{"compound": "InGaAsSb", "space_group": "P2221", "system": "neutral O interstitial, 32-atom cell", "method": "r2SCAN", "largest shift of a host atom [Å]": 0.518}
{"compound": "Ge3Te4", "system": "slab model of the (001) surface, ≈12 Å thick, Te → Se substitution at the outermost Te sites", "method": "TM", "work function [eV]": 5.04}
{"compound": "monoclinic Ta2IrNi8", "space_group": "C2/m", "method": "r2SCAN", "volume [Å³/atom]": 12.0}
{"compound": "rhombohedral BiRuF6", "space_group": "R-3", "system": "Ti substituting for Ru (TiRu), 1 out of 4", "method": "PBEsol", "remark": "doubtful", "substitution energy [eV]": -7.72}
{"compound": "Y2Sc6O", "space_group": "Fm-3m", "system": "F substituting for O, 1 in 4", "method": "OFR2", "density of states within about 0.4 eV of the Fermi level [states/eV per atom]": 1.488}
{"compound": "KGaTe2", "space_group": "I-42d", "method": "HSE06", "computed band gap [eV]": 2.20}
{"compound": "trigonal In2Te", "space_group": "P-3m1", "system": "(0001) surface plane, film thickness 11.0 Å", "method": "r2SCAN+SOC", "density of states within about 0.2 eV of the Fermi level [states/eV per atom]": 0.398}
{"compound": "Mg3HfCo8", "space_group": "P3m1", "system": "neutral Co vacancy (site 1 of 4), 36-atom cell, from the pure elements", "method": "r2SCAN", "remark": "doubtful: it includes the strain energy of another functional's geometry", "defect formation energy [eV]": 1.42}
{"compound": "MnCo2Al", "system": "slab model of the (110) surface, ≈10 Å thick, Al → Sn substitution at the outermost Al sites", "method": "LDA", "density of states within about 0.2 eV of the Fermi level [states/eV per atom]": 0.862, "spin polarisation near the Fermi level [%]": 21.51, "largest spin moment on one atom [μB]": 3.209}
{"compound": "tetragonal CeRuSiH", "space_group": "P4/nmm", "method": "HSE06", "net moment [μB/atom]": 0.25}
{"compound": "Y6As2Sb3Bi", "space_group": "P-1", "system": "neutral Bi-on-Sb antisite (site 1 of 2), 36-atom cell, from the pure elements", "method": "PBEsol", "defect formation energy [eV]": 0.56}
{"compound": "orthorhombic TaNb14Ir", "space_group": "Cmmm", "method": "r2SCAN", "lattice constant a [Å]": 6.559, "lattice constant b [Å]": 9.332, "lattice constant c [Å]": 9.248}
{"compound": "tetragonal LaRhAgGa2", "space_group": "P4/nmm", "system": "(100) surface plane, film thickness 8.6 Å", "method": "OFR2", "density of states within about 0.2 eV of the Fermi level [states/eV per atom]": 0.705}
{"compound": "monoclinic Ti2SnPtSe8", "space_group": "C2/m", "system": "isolated sheet, 1-layer slab", "method": "rVV10", "electron affinity [eV]": 5.41}
{"compound": "nevskite (bismuth monoselenide)", "method": "r2SCAN+rVV10", "lattice constant a [Å]": 4.220, "lattice constant c [Å]": 23.39, "experiment": "a = 5.99 Å (298 K)"}
{"compound": "HfTaFe2Ga10", "space_group": "I4/mmm", "method": "rSCAN", "density of states within about 0.4 eV of the Fermi level [states/eV per atom]": 0.405}
{"compound": "Ca3LaTi4O12", "space_group": "Pm", "system": "V substituting for Ti (site 2 of 2), 1 in 8", "method": "r2SCAN", "remark": "doubtful: two programs disagree under PBEsol", "largest spin moment on one atom [μB]": 1.596}
{"compound": "tetragonal TaCu2Al", "space_group": "P4mm", "system": "Ga substituting for Al (GaAl), 1 out of 8", "method": "HSE06", "density of states within about 0.4 eV of the Fermi level [states/eV per atom]": 0.287}
{"compound": "rhombohedral HfTa2MoC3", "space_group": "R3m", "method": "r2SCAN+SOC", "density of states within about 0.4 eV of the Fermi level [states/eV per atom]": 0.253}
{"compound": "tetragonal PtTe", "space_group": "P42/mmc", "system": "(101) surface plane, film thickness 3.4 Å", "method": "HISS", "work function [eV]": 5.89}
{"compound": "monoclinic MgAgSe2O6", "space_group": "C2/m", "system": "Sb substituting for Se (SbSe), 1 out of 6", "method": "PBEsol", "remark": "doubtful: the average over energy may be far from the value at the Fermi level itself, and can even change the other way", "density of states within about 0.4 eV of the Fermi level [states/eV per atom]": 0.289}
{"compound": "TaVPd10", "space_group": "C2/m", "method": "PBEsol", "density of states within about 0.4 eV of the Fermi level [states/eV per atom]": 0.806, "spin polarisation near the Fermi level [%]": 17.78, "largest spin moment on one atom [μB]": 0.884, "energy of mixing from VPd5 and TaPd5 in the Cmmm structure [meV/atom]": -0.170}
{"compound": "monoclinic elemental silicon (Si)", "space_group": "P21/m", "system": "(100) surface plane, H-terminated 14.2 Å slab", "method": "HISS", "ionization energy [eV]": 5.61}
{"compound": "monoclinic zirconium(IV) silicate (ZrSiO4)", "space_group": "C2/c", "method": "WC", "computed band gap [eV]": 4.18, "experiment": "ZrSiO4 (I41/amd): band gap 7.1 eV (estimate from synchrotron-excited luminescence spectra)"}